DFT results

Compound  Symmetry  System  lab value  Method  Result
SbO2  P42/mnm, No. 136  -  SbO2 (Pna21): band gap = 3.26 eV (powder, UV-vis absorption at room temperature)  DFT-HSE06  calculated band gap E_g 0.00 eV
SnGe4SeTe4  R3m  +1.2% biaxial strain in the (0001) plane  -  rVV10  cell volume per atom 29.6 Å3/atom